FeB-type hafnium monosilicide by DFT (PBEsol) -> a-axis lattice constant 6.832 Å, unit-cell edge length b 3.760 Å, cell parameter along the c axis 5.204 Å, D_calc 10.27 g cm⁻³, average nearest-neighbor distance ⟨d_NN⟩ 2.569 Å, closest atom–atom distance 2.451 Å; vs lab value: a = 6.889, b = 3.772, c = 5.223 Å (diffraction, on the paper's own axes), density 10.28 g/cm³ (X-ray)